Calculated properties

We ran PET-OMat-S (machine-learned potential) on GeIrPdSi (space group Pmn21, orthorhombic) and found that its heat of formation is -0.51 eV atom⁻¹.
When CaO3Ru (space group I4/mcm, tetragonal) is calculated with DFT (PBEsol) (remark: doubtful), the heat of formation is -1.89 eV atom⁻¹.
We ran AM05 on NiPt (space group R-3m) and found that its heat of formation is -0.03 eV atom⁻¹. In experiments on NiPt (P4/mmm), the formation enthalpy is -19 kJ/mol, or -0.096 eV/atom (298 K, calorimetry).
We ran r2SCAN meta-GGA on La2NiIn5Ga5 (space group I-4m2) (remark: doubtful: it includes the strain energy of another functional's geometry) and found that its heat of formation is -0.36 eV atom⁻¹.